First-principles data

Within PET-OMat-S (machine-learned potential), trigonal ordered W0.5Mo0.5N in P-3m1, #164 (remark: without LO-TO splitting) is found to have a highest-frequency Γ mode without LO–TO splitting of 565 cm⁻¹.

CdBeSSe in Cm was studied in PBE, where its atomic volume equals 21 Å3/atom.

orthorhombic MgZnSiO4 in I212121, #24 (+4.5% shear strain between [010] and [100]) was studied in PBEsol, where its calculated direct band gap equals 3.506 eV.

Within PET-OMat-S (machine-learned potential), PdAg3 in Cmmm is found to have an atomic volume of 17 Å3/atom.

Within LDA, trigonal Ga3N2P in P3m1, #156 (-1.2% biaxial strain in the (0001) plane) is found to have an electronic DOS in a window of about ±0.4 eV centered on the Fermi energy of 0.069 states/eV per atom.

tetragonal ordered Rb0.6Na0.4Br in I4/mmm, #139 (at 4 GPa) was studied in PBE, where its atomic volume equals 31 Å3/atom.

rhombohedral ordered Ga0.4Al0.6Sb0.8As0.2 in R3m, #160 was studied in PBE, where its atomic volume equals 29 Å3/atom.

tetragonal lithium indium oxide (+2.4% biaxial strain in the (001) plane, other dimensions held) was studied in RPBE, where its electron effective mass equals 0.27 m₀.

Heusler Ni2MnSn was studied in PBEsol, where its net magnetic moment μ equals 1.0 μB per atom. Measurements on it find a saturation moment per atom of 1.012 μB (saturation magnetisation).

Within HSE03, InGaSbAs3 in P3m1 is found to have a calculated band gap of 0.0 eV.

Within PBE, rhombohedral ordered Sc1.5Ga0.5YN3 in R3, #146 is found to have a theoretical density of 4.435 g/cc, an average nearest-neighbour interatomic distance of 2.096 Å, a cell parameter a of 6.455 Å, a cell parameter along the c axis of 14.52 Å and an average distance from the Y site to its 4 nearest neighbors of 2.274 Å.

Within r2SCAN, hexagonal ordered Mo0.5W0.5SSe in P-6m2, #187 is found to have an electron effective mass of 0.50 m₀.

Within PBEsol, Cd2TeS in P-4m2 (remark: doubtful: it includes the strain energy of another functional's geometry) is found to have an enthalpy of formation of -0.5 eV/atom.

Within PBE+D3(BJ), alpha-cesium chloride in Pm-3m, #221 is found to have a Poisson's ratio from the Hill-averaged bulk and shear moduli of 0.257, a v_L (polycrystal) of 2.765 km/s, a polycrystalline transverse sound velocity of 1.581 km/s and a Debye temperature from elastic constants of 159.4 K. In the lab, it shows a Poisson's ratio of 0.27 (cubic, 293 K, polycrystal average from single-crystal data), a longitudinal speed of sound of 2.82 km/s (CsCl type, 286 K, Hill average from single-crystal constants, ultrasonic pulse), a transverse speed of sound of 1.586 km/s (CsCl type, 298 K, Hill average from single-crystal constants, ultrasonic pulse) and a Debye temperature of 168 K (CsCl structure, 0 K, from elastic constants, low-temperature limit).

Within PBE, trigonal GaAl2Sb3 in P3m1, #156 is found to have an atomic volume of 30 Å3/atom.

tetragonal CaPb2Sn3O9 in P4mm, #99 was studied in PBEsol, where its electron effective mass equals 0.25 m₀.

wurtzite CuCl in P63mc (+1.5% biaxial strain in the (0001) plane) was studied in LDA, where its atomic volume equals 18 Å3/atom. Experiment gives unstrained CuCl (P63mc) a volume of 21.25 Å³/atom (diffraction).

orthorhombic ordered CsCl0.75Br0.25 in Pmmm, #47 was studied in MACE-MPA-0 (machine-learned potential), where its polycrystalline shear modulus in the Voigt-Reuss-Hill approximation equals 6.74 GPa, its Hill Young's modulus E_H equals 17.55 GPa, its Poisson's ratio from the Hill-averaged bulk and shear moduli equals 0.302, its v_L (polycrystal) equals 2.473 km/s, its polycrystalline transverse sound velocity equals 1.317 km/s and its Debye temperature from elastic constants equals 129.9 K.

orthorhombic MnCoNi2 in Pmmm, #47 (-0.75% uniaxial strain along [010]) was studied in PBE, where its cell parameter a equals 2.565 Å, its b lattice parameter equals 3.522 Å, its cell parameter along the c axis equals 5.068 Å, its theoretical density equals 8.390 g/cc, its average nearest-neighbour interatomic distance equals 2.484 Å and its shortest Co–neighbor distance in the first coordination shell equals 2.500 Å.

Within MACE-MPA-0 (machine-learned potential), AgCuAl2S4 in I-4 is found to have a bulk elastic modulus of 67 GPa.

Pt3Ga7 in Im-3m was studied in LDA, where its enthalpy of formation equals -0.5 eV/atom.

stannite Cu2HgSiTe4 was studied in r2SCAN, where its atomic volume equals 28 Å3/atom.

Within LDA, quartz-type germania is found to have an atomic volume of 13 Å3/atom. When it is measured, the volume is 13.53 Å³/atom (diffraction).

Within SevenNet-l3i5 (machine-learned potential), Sc2TiAlO6 in P4/mmm is found to have a lowest Γ-point phonon frequency excluding acoustic modes (imaginary reported as negative) of -343.5 cm⁻¹.